DFT results

CuAu-ordered AlGaAs2 (space group P-4m2); PET-OMAD-S (machine-learned potential); Debye temperature from elastic constants: 333.4 K
InN2Y (space group P-4m2, no. 115); DFT (PBEsol); Debye temperature from elastic constants: 315.3 K
CTiW (space group P3m1, no. 156); DFT (PBEsol); Debye temperature from elastic constants: 485.9 K
wurtzite CdSe (space group P63mc), at 1 GPa; DFT (PBEsol); Debye temperature from elastic constants: 173.9 K; vs expt.: CdSe (P63mc) at ambient pressure: Debye temperature 182 K
HfWC (space group P3m1); DFT (PBEsol); Debye temperature from elastic constants: 383.0 K
hexagonal MoP; DFT (PBEsol); Debye temperature from elastic constants: 604.3 K; vs expt.: Debye temperature 573 K (hexagonal WC-type, single crystal, calorimetric, specific heat)
STe2Zn3 (space group I-4m2, no. 119); PBEsol+D3; Debye temperature from elastic constants: 241.3 K
TaW2 (space group I4/mmm, no. 139); DFT-LDA; Debye temperature from elastic constants: 351.1 K
CuGaNi (space group P3m1, no. 156); DFT (PBEsol); Debye temperature from elastic constants: 334.1 K
MoN2Ti (space group P-6m2, no. 187); DFT (PBEsol); Debye temperature from elastic constants: 745.4 K
PtRhRu2 (space group P4mm, no. 99); DFT (r2SCAN); Debye temperature from elastic constants: 466.4 K
C2GeTa (space group R3m, no. 160); DFT (PBEsol); Debye temperature from elastic constants: 438.1 K
NbVMo (space group I4mm); DFT (PBEsol); Debye temperature from elastic constants: 314.0 K
GeSiW (space group I4mm, no. 107); DFT (PBEsol); Debye temperature from elastic constants: 526.0 K
C2NbZr (space group Pmmn, no. 59), 2:2 superlattice; DFT (PBEsol); Debye temperature from elastic constants: 749.6 K
AlAs3B2 (space group I-4m2, no. 119); DFT (PBE); Debye temperature from elastic constants: 525.9 K
N4NbTaTi2 (space group Cmmm, no. 65); DFT (PBEsol); Debye temperature from elastic constants: 700.0 K
PbAg2S2 (space group P-3m1); vdW-DF-C09; Debye temperature from elastic constants: 200.0 K
ordered Cd0.75Mg0.25S (space group P-4m2, no. 115); DFT (PBEsol); Debye temperature from elastic constants: 236.6 K
hafnon (HfO4Si); DFT (PBEsol); Debye temperature from elastic constants: 600.7 K
BiCs (space group P4/mmm, no. 123); DFT (r2SCAN); Debye temperature from elastic constants: 156.1 K
nickeline (AsNi), pressurized to 4 GPa; DFT (PBEsol); Debye temperature from elastic constants: 369.3 K
fcc Ir (space group Fm-3m, no. 225); DFT (r2SCAN); Debye temperature from elastic constants: 444.9 K; vs expt.: Debye temperature 425 K (A1)
CuAu-type BiLi; DFT (r2SCAN); Debye temperature from elastic constants: 158.6 K; vs expt.: Debye temperature 133 K (calorimetric, T^3 term of low-temperature heat capacity in 1 kOe)
In2AlN2As (space group I-4m2); DFT (PBEsol); Debye temperature from elastic constants: 290.4 K
Ti2RuCu (space group P4/mmm); DFT (r2SCAN); Debye temperature from elastic constants: 418.1 K
D022 VAl3 (space group I4/mmm); DFT (PBEsol); Debye temperature from elastic constants: 709.3 K
TiMo2 (space group I4/mmm); DFT (PBEsol); Debye temperature from elastic constants: 442.8 K
Pb4TeS3 (space group Pm-3m); DFT (PBEsol); Debye temperature from elastic constants: 213.9 K
alpha-B2Mo; DFT (PBEsol); Debye temperature from elastic constants: 780.5 K; vs expt.: B2Mo (phase not stated): Debye temperature 534 K (calorimetric, low temperature, acoustic modes only convention, low-temperature heat capacity)
AlN2Ti (space group P-4m2, no. 115); DFT (PBEsol); Debye temperature from elastic constants: 697.2 K
KPSn (space group P63mc, no. 186); DFT-LDA; Debye temperature from elastic constants: 263.9 K